DFT results

In the lab, unstrained InS (Pnnm) shows a density of 5.18 g/cm³. Within r2SCAN+D3(BJ), rhombohedral InS (space group R3̄m) (-1% biaxial strain in the (0001) plane) is found to have a cell length a of 3.837 Å, a length of lattice vector c of 24.61 Å, a crystallographic density Dx of 4.665 g/cm^3, a ⟨dNN⟩ of 2.513 Å, a shortest In–X distance (X in the first shell) of 2.513 Å and a longest In bond length in the first coordination shell of 2.789 Å.
Within r2SCAN+D3(BJ), tetragonal ZrTe (space group P4/nmm) is found to have a cell length a of 3.783 Å, a length of lattice vector c of 7.005 Å, a crystallographic density Dx of 7.248 g/cm^3, a ⟨dNN⟩ of 2.935 Å and a mean interatomic distance between tellurium and its 5 nearest neighbouring atoms of 2.954 Å.
Within r²SCAN, orthorhombic AlBN₂ (space group Pmn2₁) (-1.5% biaxial strain in the (001) plane) is found to have a cell length a of 2.788 Å, a length of lattice vector b of 4.941 Å, a length of lattice vector c of 4.562 Å, a crystallographic density Dx of 3.478 g/cm^3, a ⟨dNN⟩ of 1.628 Å and a shortest N–X distance (X in the first shell) of 1.530 Å.
In experiments on CuSr2O3 (orthorhombic, linear Cu-O chains, Immm), a = 12.709, b = 3.914, c = 3.499 Å (powder X-ray diffraction, on the paper's own axes). Within r²SCAN, orthorhombic CuSr₂O₃ (space group Immm) (+2% biaxial strain in the (010) plane) is found to have a cell length a of 3.580 Å, a length of lattice vector b of 3.880 Å, a length of lattice vector c of 12.84 Å, a crystallographic density Dx of 5.340 g/cm^3, a ⟨dNN⟩ of 2.160 Å and a shortest Cu–X distance (X in the first shell) of 1.940 Å.
Within r2SCAN+D3(BJ), trigonal Ti₂W₂S₇Se (space group P3m1) is found to have a cell length a of 3.254 Å, a length of lattice vector c of 24.63 Å, a crystallographic density Dx of 5.638 g/cm^3, a ⟨dNN⟩ of 2.422 Å, a shortest W–X distance (X in the first shell) of 2.423 Å and a longest W bond length in the first coordination shell of 2.424 Å.
tetragonal ordered Cd₀.₅Zn₀.₅S (space group P4̄m2) (-0.8% uniaxial strain along [001]) was studied in r²SCAN, where its cell length a equals 3.970 Å, its length of lattice vector c equals 5.664 Å, its crystallographic density Dx equals 4.500 g/cm^3, its ⟨dNN⟩ equals 2.398 Å, its shortest Zn–X distance (X in the first shell) equals 2.354 Å and its longest Zn bond length in the first coordination shell equals 2.354 Å.
tetragonal Zn₂LaMg₂ (space group I4/mmm) (-3% biaxial strain in the (110) plane) was studied in r²SCAN, where its cell length a equals 4.361 Å, its length of lattice vector c equals 11.66 Å, its crystallographic density Dx equals 4.773 g/cm^3, its ⟨dNN⟩ equals 2.732 Å, its shortest Mg–X distance (X in the first shell) equals 2.758 Å and its longest Mg bond length in the first coordination shell equals 3.167 Å.
monoclinic ordered Sn₀.₂₅Si₀.₇₅O₂ (space group P2/m) was studied in r²SCAN, where its cell length a equals 4.302 Å, its length of lattice vector b equals 2.809 Å, its length of lattice vector c equals 8.747 Å, its crystallographic density Dx equals 5.200 g/cm^3, its ⟨dNN⟩ equals 1.806 Å and its β (conventional cell) equals 90.32 deg.
tetragonal FeMnYGe₂ (space group I4̄m2) was studied in r²SCAN, where its cell length a equals 3.974 Å, its length of lattice vector c equals 10.95 Å, its crystallographic density Dx equals 6.627 g/cm^3, its ⟨dNN⟩ equals 2.601 Å and its mean interatomic distance between iron and its 4 nearest neighbouring atoms equals 2.483 Å.
Within r²SCAN, Mg2Sc2Au3Zn (space group P-4m2) is found to have a cell length a of 4.676 Å, a length of lattice vector c of 6.640 Å, a crystallographic density Dx of 9.092 g/cm^3 and a ⟨dNN⟩ of 2.865 Å.
Measurements on unstrained IrSb (NiAs type, P63/mmc) find a = 3.987, c = 5.521 Å. IrSb (space group P63/mmc) (+2.4% uniaxial strain along [1-100]) was studied in PBEsol, where its cell length a equals 4.075 Å, its length of lattice vector c equals 5.510 Å, its crystallographic density Dx equals 13.43 g/cm^3, its ⟨dNN⟩ equals 2.704 Å, its shortest Ir–X distance (X in the first shell) equals 2.704 Å and its longest Ir bond length in the first coordination shell equals 2.755 Å.
Within r²SCAN, Li2TiN2 (space group P-3m1) is found to have a cell length a of 3.065 Å, a length of lattice vector c of 5.373 Å, a crystallographic density Dx of 3.411 g/cm^3, a ⟨dNN⟩ of 1.991 Å and a mean interatomic distance between titanium and its 6 nearest neighbouring atoms of 2.104 Å.
MgNi2Al (space group P4/mmm) (+2.25% uniaxial strain along [110]) was studied in r²SCAN, where its cell length a equals 2.920 Å, its length of lattice vector c equals 6.031 Å, its crystallographic density Dx equals 5.447 g/cm^3, its ⟨dNN⟩ equals 2.497 Å, its shortest Mg–X distance (X in the first shell) equals 2.640 Å and its longest Mg bond length in the first coordination shell equals 3.016 Å.
Within r²SCAN, WPd2 (space group Immm) (+1% biaxial strain in the (001) plane) is found to have a cell length a of 2.780 Å, a length of lattice vector b of 3.979 Å, a length of lattice vector c of 8.149 Å, a crystallographic density Dx of 14.62 g/cm^3, a ⟨dNN⟩ of 2.708 Å and a shortest Pd–X distance (X in the first shell) of 2.700 Å.
Measurements on unstrained BP (cubic, F-43m) find a density of 2.9 g/cm³ (298 K). Within r²SCAN, wurtzite BP (+0.8% uniaxial strain along [11-20]) is found to have a cell length a of 3.192 Å, a length of lattice vector c of 5.289 Å, a crystallographic density Dx of 2.961 g/cm^3, a ⟨dNN⟩ of 1.958 Å, a shortest B–X distance (X in the first shell) of 1.958 Å and a longest B bond length in the first coordination shell of 1.980 Å.
Within PBEsol, rhombohedral HgCd₂Be₂Te₅ (space group R3m) is found to have a cell length a of 4.325 Å, a length of lattice vector c of 54.13 Å, a crystallographic density Dx of 6.144 g/cm^3 and a ⟨dNN⟩ of 2.604 Å.
monoclinic SnHfS₂Se₂ (space group Pm) was studied in r2SCAN+rVV10, where its cell length a equals 6.098 Å, its length of lattice vector b equals 3.706 Å, its length of lattice vector c equals 6.524 Å, its crystallographic density Dx equals 5.849 g/cm^3, its ⟨dNN⟩ equals 2.580 Å and its β (conventional cell) equals 91.16 deg.
Within r²SCAN, monoclinic SnHgCu₂Se₃Te (space group Cm) (-0.5% biaxial strain in the (010) plane) is found to have a cell length a of 8.398 Å, a length of lattice vector b of 8.465 Å, a length of lattice vector c of 7.150 Å, a crystallographic density Dx of 6.503 g/cm^3, a ⟨dNN⟩ of 2.491 Å and a shortest Se–X distance (X in the first shell) of 2.407 Å.
When OsBaO3 (Pm-3m) is measured, a = 4.026 Å (polycrystal). cubic OsBaO₃ was studied in r²SCAN, where its cell length a equals 4.014 Å, its crystallographic density Dx equals 9.643 g/cm^3, its ⟨dNN⟩ equals 2.173 Å, its shortest O–X distance (X in the first shell) equals 2.007 Å and its longest O bond length in the first coordination shell equals 2.007 Å.
Experimentally, Pd5SnSi (P4/mmm) has a = 3.95, c = 6.959 Å (cell quoted from ICSD entry 649621). Within r²SCAN, Pd5SnSi (space group P4/mmm) is found to have a cell length a of 3.974 Å, a length of lattice vector c of 6.936 Å, a crystallographic density Dx of 10.29 g/cm^3 and a ⟨dNN⟩ of 2.546 Å.
tetragonal ordered Sr₀.₅Ca₀.₅O (space group I4₁/amd) (+3% uniaxial strain along [110]) was studied in r²SCAN, where its cell length a equals 5.057 Å, its length of lattice vector c equals 9.866 Å, its crystallographic density Dx equals 4.207 g/cm^3, its ⟨dNN⟩ equals 2.410 Å, its shortest Sr–X distance (X in the first shell) equals 2.531 Å and its longest Sr bond length in the first coordination shell equals 2.564 Å.
Within r²SCAN, orthorhombic Al₃Ga₂P₃Sb₂ (space group Imm2) is found to have a cell length a of 4.057 Å, a length of lattice vector b of 20.28 Å, a length of lattice vector c of 5.741 Å, a crystallographic density Dx of 3.915 g/cm^3 and a ⟨dNN⟩ of 2.430 Å.
Experimentally, SiO2 (P41212) has a = 4.971, c = 6.928 Å (α-cristobalite, 296 K) and a density of 2.3 g/cm³ (cristobalite, tetragonal). Within HSE06, α-cristobalite SiO₂ (space group P4₁2₁2) is found to have a cell length a of 5.066 Å, a length of lattice vector c of 7.083 Å, a crystallographic density Dx of 2.195 g/cm^3, a ⟨dNN⟩ of 1.609 Å, a shortest Si–X distance (X in the first shell) of 1.609 Å and a longest Si bond length in the first coordination shell of 1.609 Å.
Experiment gives NbSe2 (R3m) a = 3.459 Å (3R). Experiment gives NbSe2 (hexagonal, P63/mmc) a density of 6.3 g/cm³ (298 K). 3R-NbSe₂ was studied in r2SCAN+D3(BJ), where its cell length a equals 3.459 Å, its length of lattice vector c equals 19.15 Å, its crystallographic density Dx equals 6.298 g/cm^3, its ⟨dNN⟩ equals 2.597 Å, its shortest Nb–X distance (X in the first shell) equals 2.595 Å and its longest Nb bond length in the first coordination shell equals 2.600 Å.
In the lab, SrO2 (I4/mmm) shows a density of 4.78 g/cm³. SrO2 (space group Cmcm) was studied in PBEsol, where its cell length a equals 5.144 Å, its length of lattice vector b equals 8.202 Å, its length of lattice vector c equals 4.873 Å, its crystallographic density Dx equals 3.865 g/cm^3 and its ⟨dNN⟩ equals 1.825 Å.
monoclinic Al₂Ga₄N₄SbP (space group Cm) was studied in r²SCAN, where its cell length a equals 5.994 Å, its length of lattice vector b equals 10.37 Å, its length of lattice vector c equals 5.988 Å, its crystallographic density Dx equals 5.121 g/cm^3, its ⟨dNN⟩ equals 2.021 Å and its β (conventional cell) equals 109.4 deg.
rhombohedral MoTa₂HfO₆ (space group R3) was studied in r²SCAN (remark: doubtful: two programs disagree under PBEsol), where its cell length a equals 5.015 Å.
Experiment gives VN (B1 rock-salt, Fm-3m) a density of 6.102 g/cm³ (calculated from X-ray lattice constant). Within r²SCAN, VN (space group I41md) is found to have a cell length a of 2.672 Å, a length of lattice vector c of 9.496 Å, a crystallographic density Dx of 6.362 g/cm^3 and a ⟨dNN⟩ of 2.045 Å.
Within PBEsol, monoclinic AlZn₂SrSi (space group C2) is found to have a cell length a of 5.897 Å, a length of lattice vector b of 10.93 Å, a length of lattice vector c of 4.153 Å, a crystallographic density Dx of 4.772 g/cm^3, a ⟨dNN⟩ of 2.645 Å and a mean interatomic distance between aluminum and its 4 nearest neighbouring atoms of 2.571 Å.
Measurements on As2Se3 (P21/c) find a = 4.284 Å (X-ray diffraction, on the paper's own axes). Measurements on unstrained As2Se3 (monoclinic, P21/c) find a density of 4.85 g/cm³ (single crystal, 293 K). monoclinic As2Se3 (space group P21/c) (+2.25% biaxial strain in the (010) plane) was studied in r2SCAN+D3(BJ), where its cell length a equals 4.439 Å, its length of lattice vector b equals 9.895 Å, its length of lattice vector c equals 13.07 Å, its crystallographic density Dx equals 4.740 g/cm^3, its ⟨dNN⟩ equals 2.413 Å and its shortest Se–X distance (X in the first shell) equals 2.397 Å.
When GaBiTeO6 (P312) is measured, a = 5.107, c = 4.932 Å (single crystal). Within r²SCAN, trigonal GaBiTeO₆ (space group P312) is found to have a cell length a of 5.163 Å, a length of lattice vector c of 5.009 Å, a crystallographic density Dx of 7.212 g/cm^3 and a ⟨dNN⟩ of 1.987 Å.
In the lab, unstrained Li2O (Fm-3m) shows a density of 2013 kg/m³ (298 K). tetragonal Li₂O (space group P4₂/mnm) (-3.6% biaxial strain in the (110) plane) was studied in r²SCAN, where its cell length a equals 4.222 Å, its length of lattice vector c equals 2.950 Å, its crystallographic density Dx equals 1.889 g/cm^3, its ⟨dNN⟩ equals 1.838 Å, its shortest O–X distance (X in the first shell) equals 1.815 Å and its longest O bond length in the first coordination shell equals 1.903 Å.